Simulation summary

PBE+U run on rhombohedral AgCrSe2 (silver chromium diselenide) [R3m, No. 160], (0001) biaxial strain, ε = +1% finished: largest single-site spin moment (m_max) = 3.420 μ_B, ΔE vs. the undeformed cell = 1.112 meV atom⁻¹, average in-plane stress (tensile positive) = 0.819 GPa [experiment: unstrained AgCrSe2 (R3m): ordered moment 2.7 μB (for Cr, neutron diffraction)]
CHGNet 0.3.0 (machine-learned potential) run on trigonal Ba1 Cd2 Sb2 [P-3m1, No. 164] finished: second-order elastic constant C44 = 0.50 GPa, isotropic Poisson ratio (VRH) = 0.479, vL (polycrystal) = 1.646 km/s, speed of sound (shear waves, polycrystal) = 0.330 km/s, Debye temperature derived from elastic moduli = 34.72 K
LDA run on rhombohedral ordered Ga0.5In0.5N [R-3m, No. 166] finished: volume = 10.8 A^3/atom
r2SCAN run on tetragonal CsVF6 (cesium hexafluorovanadate(V)) [P4_2/mcm, No. 132] finished: calculated E_CBM − E_VBM over the mesh k-points only (may exceed the true Eg, taken as 0 if below 0.1 eV) = 3.38 eV
GW (G0W0 from PBEsol) run on rhombohedral B1 In1 P1 Sb1 [R3m, No. 160] finished: calculated Eg^dir = 1.191 eV
WC run on α-scandium finished: average DOS within approximately ±0.2 eV of the Fermi level = 1.997 states/eV per atom, avg. Fermi velocity vF = 2.316 10⁵ m/s
rVV10 run on CdCl2-type cobalt(II) chloride [R-3m, No. 166], uniaxial ε_[11-20] = +1.6%, ε⊥ = 0 finished: magnetic moment = 1.00 Bohr magnetons per atom
WC run on C15 ScAl2 [Fd-3m] finished: lowest zone-centre optic mode frequency (negative when imaginary) = 158.6 cm-1
PBE run on CaIrO3-type gallium(III) oxide finished: ρ_calc = 6.443 g/cm³, mean nearest-neighbour (NN) spacing = 1.971 angstrom, a-axis length = 2.815 angstrom, unit-cell parameter b = 9.385 angstrom, lattice constant c = 7.314 angstrom, d_min(Ga–any atom) = 1.956 angstrom [experiment: Ga2O3 (alpha, R-3c): density 6.44 g/cm³]
PBEsol run on tetragonal ordered Ga0.5Al0.5P0.25As0.75 [P-4m2, No. 115], (001) biaxial strain, ε = +1% finished: me* = 0.12 mₑ
PBE run on tetragonal S8 Sn1 Ti3 [P-4m2, No. 115], P = 20 GPa finished: a-axis length = 4.068 angstrom, lattice constant c = 11.84 angstrom, ρ_calc = 4.397 g/cm³, mean nearest-neighbour (NN) spacing = 2.355 angstrom, shortest bond length from S to its first coordination sphere = 2.305 angstrom, longest S bond length in the first coordination shell = 2.453 angstrom
PBE run on tetragonal Nb1 V1 Zn6 [P4/mmm, No. 123], (001) biaxial strain, ε = +3% finished: calculated bandgap = 0.00 eV
MACE-MPA-0 (machine-learned potential) run on Sc2YN3 [P-3m1] finished: bulk modulus K = 187 GPa
r2SCAN run on rhombohedral O3 Sc1 Y1 [R3c, No. 161], -0.75% strain applied along the [0001] axis (remark: doubtful) finished: hole effective mass (harmonic mean over directions) = 1.710 mₑ
PBE run on tetragonal WSi2 [I4/mmm], -1.5% uniaxial strain along [100] (remark: without LO-TO splitting) finished: maximum zone-center phonon frequency (no LO-TO splitting) = 434 cm-1 [experiment: WSi2 (I4/mmm): highest zone-centre phonon 450 cm⁻¹ (film, Raman scattering)]
PBEsol run on C54 titanium disilicide, P = 6 GPa finished: a-axis length = 4.702 angstrom, unit-cell parameter b = 8.064 angstrom, lattice constant c = 8.417 angstrom, ρ_calc = 4.330 g/cm³, mean nearest-neighbour (NN) spacing = 2.497 angstrom, shortest bond length from Si to its first coordination sphere = 2.491 angstrom [experiment: TiSi2 (Fddd): a = 4.8, b = 8.27, c = 8.55 Å (quoted from Rosenkranz and Frommeyer, on the paper's own axes); TiSi2 (orthorhombic, Fddd) at ambient pressure: density 4 g/cm³]